DFT results

When a nanosheet of CaZnAsCl (R-3m) (2-layer stack) is calculated with HSE06+D3, the computed lowest direct bandgap is 1.803 eV and the mh* (harmonic average over directions) is 0.226 m_e.
We ran DFT-HSE06 on FeCoNi2 (P-3m1) (remark: doubtful: the run may have ended in a false, metastable or unconverged electronic or spin state) and found that its DOS near EF (about ±0.2 eV) is 0.479 states/eV per atom and its spin polarisation near the Fermi level is -55.16 %.
When a (010)-oriented surface of Hf2WTiO8 (Cmm2) (thickness t = 10.1 Å) is calculated with DFT-r2SCAN (remark: doubtful), the total magnetic moment per atom is 0.1 μB/atom.
When Ca4IrO6 (R-3c) is calculated with DFT-PBEsol, the max. atomic spin moment ms is 0.478 μB. In experiments on it, the ordered moment is 0.42 μB (for Ir, 4 K, neutron powder diffraction).
When bismuth replacing sulfur (site 3 of 3) in Zn5S3Te2 (R3m) (site fraction 1/12) is calculated with DFT-r2SCAN, the unit-cell edge length a is 4.040 Å, the c is 49.84 Å, the avg. dopant–NN distance (4 neighbors) is 2.610 Å and the relative change in mean atomic volume is 2.017 %.
We ran LAK on MgZrTiO5 (C2/m) (remark: doubtful: it includes the strain energy of another functional's geometry) and found that its E_form is -3.4 eV/atom.
We ran DFT-PBEsol on sulfur replacing phosphorus in HgSbP (P3m1) (site fraction 1/24) and found that its DOS near EF (about ±0.4 eV) is 0.331 states/eV per atom.
We ran MS-PBEl on the (100) surface of KP (P212121) (12.0 Å film) (remark: doubtful: the gap is so narrow that the bands may be crossed or inverted) and found that its computed band-gap energy is 0.0 eV.
When LaNi2BiSb (P4/nmm) is calculated with DFT-r2SCAN, the average volume per atom is 21 Å^3/atom.
We ran DFT-r2SCAN on the (100) surface of Ba3Sr (C2/m) (12.2 Å film) and found that its DOS near EF (about ±0.2 eV) is 1.528 states/eV per atom.
We ran SevenNet-0 (machine-learned potential) on RhPtNiAl3 (P4mm) and found that its E_form is -0.9 eV/atom.
When a thin film exposing the (100) face of ScPd5Ag2 (~8 Å thick ({110} of the parent tetragonal lattice), outermost Ag replaced by Zn) is calculated with HSE12, the vacuum work function is 4.3 eV.